Mg3EuCs4F12 (R-3m)
functional: PBE+U
volume per atom: 18.5 A^3/atom

BaPbGe2O6 (P4/mmm)
functional: DFT-PBEsol
volume per atom: 11.6 A^3/atom

ordered Ge0.2Si0.8 (C2)
functional: DFT-PBE
volume per atom: 21.0 A^3/atom

Ba (P63/mmc)
functional: DFT (LDA)
volume per atom: 53.4 A^3/atom
measured: Ba (Im-3m): volume = 62.50 Å³/atom (5 K, diffraction)

O3-CoLiO2
functional: PET-MAD-S 1.6 (machine-learned potential)
volume per atom: 8.0 A^3/atom
measured: volume = 8.06 Å³/atom (diffraction)

trigonal Te (P3121), +0.75% uniaxial strain along [11-20]
functional: MACE-MPA-0+D3(BJ) (machine-learned potential)
remark: doubtful: it relaxed to a cell whose proportions differ from the given one's by over 8%
volume per atom: 30.9 A^3/atom
measured: unstrained Te (P3121): volume = 33.99 Å³/atom (diffraction)

PtTi3Si4 (Pm)
functional: PET-OMat-S (machine-learned potential)
volume per atom: 15.0 A^3/atom

Hf2ZrNb3N6 (P3m1), -1% biaxial strain in the (0001) plane
functional: MACE-MPA-0 (machine-learned potential)
volume per atom: 11.3 A^3/atom

Cu8Ni3Co (Pm-3m)
functional: SevenNet-l3i5 (machine-learned potential)
volume per atom: 13.6 A^3/atom

ordered Mg0.4Zn0.6O (I-4m2), -0.75% uniaxial strain parallel to [001]
functional: PET-MAD-S 1.6 (machine-learned potential)
volume per atom: 11.8 A^3/atom

BiSbTe2 (P3m1)
functional: vdW-DF-cx
volume per atom: 32.7 A^3/atom

AlIn2AsP2 (P3m1), at 2 GPa
functional: DFT-PBE
volume per atom: 24.8 A^3/atom

BaZrS3 (P63/mmc)
functional: DFT-PBEsol
volume per atom: 24.3 A^3/atom

MoFeNi2 (P4/mmm)
functional: DFT-PBE
volume per atom: 12.3 A^3/atom

Hg2BiBr (R-3m)
functional: MACE-MPA-0 (machine-learned potential)
volume per atom: 30.8 A^3/atom

ZnMg5S5Se (P2)
functional: DFT (LDA)
volume per atom: 22.3 A^3/atom

NiCo2IrSi8 (C2/m)
functional: DFT-PBEsol
volume per atom: 13.2 A^3/atom

Se (P3121), under biaxial strain of -3% in the (0001) plane
functional: PET-OMat-S+D3(BJ) (machine-learned potential)
volume per atom: 24.3 A^3/atom
measured: unstrained Se (P3221): volume = 27.10 Å³/atom (diffraction)

MgCdZn2O4 (P3m1), -1.5% biaxial strain in the (0001) plane
functional: MACE-MPA-0 (machine-learned potential)
volume per atom: 13.2 A^3/atom

GeSi2 (P-3m1)
functional: DFT (r2SCAN)
volume per atom: 20.9 A^3/atom

1T-HfSe2 (P-3m1), at 1 GPa
functional: r2SCAN+D3(BJ)
volume per atom: 24.5 A^3/atom

ReGd3C7 (Cmcm)
functional: PBE+U
volume per atom: 12.9 A^3/atom

ferroelectric LiTaO3 (R3c)
functional: PET-OMat-S (machine-learned potential)
volume per atom: 10.8 A^3/atom
measured: volume = 10.57 Å³/atom (293 K, diffraction)

SnSiGeO6 (P1), under biaxial strain of +1.6% in the (010) plane
functional: rigid-ion Morse (force field)
volume per atom: 16.7 A^3/atom